Simulation summary

Compound	Symmetry	System	Method	Remark	Result	observed
Ga2Al2As3Sb	R3m	-	GGA-PBE	-	bulk modulus 58 GPa	-
zinc-blende indium(III) nitride	-	(110)-oriented surface, 10.6 Å film	GGA-PBE	-	calculated energy gap 0.51 eV	bulk InN (zincblende, F-43m): band gap = 0.61 eV (direct)
NbMoS4	Cm	Ta incorporated on the Nb sublattice (Ta_Nb), 16.7% Ta	GGA-PBEsol	doubtful	electronic density of states near the Fermi level (within about 0.4 eV) 0.429 states/eV per atom	-
CdHgS2	R3m	I incorporated on the S sublattice (I_S) (next to 1 Cd and 3 Hg), 1 in 14	PBE+D3(BJ)	doubtful: it includes the strain energy of another functional's geometry	energy of substitution 0.32 eV	-
trigonal cesium antimony chloride	P321	-	HSE06@PBE	-	calculated maximum gap around the Fermi energy 3.099 eV; calculated gap between the highest occupied and lowest unoccupied levels 3.099 eV	band gap = 2.96 eV (powder, diffuse reflectance)
LuGa3	Pm-3m	(111) surface, 9.6 Å film	MACE-MPA-0 (machine-learned potential)	-	E_surf 0.89 J m⁻²	-
V2TaMoC4	C2/m	neutral vacancy on the Mo sublattice (v_Mo), 32-atom cell	GGA-PBE	-	electronic density of states near the Fermi level (within about 0.4 eV) 0.430 states/eV per atom	-
Ge2Si	F222	under -1% of biaxial strain in the (110) plane ({100} on the underlying cubic axes)	AM05	-	calculated maximum gap around the Fermi energy 0.339 eV; calculated gap between the highest occupied and lowest unoccupied levels 0.339 eV	-
ScAlN2	P3m1	(11-20) surface, 6.7 Å film	WC	-	valence band maximum below the vacuum level 4.23 eV	-
In2AlNSb2	I-4m2	(100)-oriented surface, 8.2 Å film	r²SCAN	-	workfunction 4.33 eV	-
inverse perovskite Ba3PbO	-	-	SCAN	doubtful: it includes the strain energy of another functional's geometry	enthalpy of formation -1.59 eV per atom	-
TaReSi4	C2/m	-	vdW-DF2	doubtful: it includes the strain energy of another functional's geometry	enthalpy of formation 0.05 eV per atom	-
scheelite-type PbWO4	I41/a	(001) surface, 14.9 Å film	GGA-PBE	-	E_surf 0.29 J m⁻²	-
digold trioxide	Fdd2	(010)-oriented surface, 6.4 Å film	r²SCAN	-	valence band maximum below the vacuum level 6.70 eV	-
tetragonal zirconium trialuminide	-	(100)-oriented surface, 10.0 Å film	r²SCAN	-	electronic density of states near the Fermi level (within about 0.2 eV) 0.375 states/eV per atom	-
La3BiAl4O12	Im-3m	-	DFT-LDA	doubtful: it includes the strain energy of another functional's geometry	mixing enthalpy with respect to Pm-3m LaAlO3 and Pm-3m BiAlO3 -2.714 meV atom⁻¹	-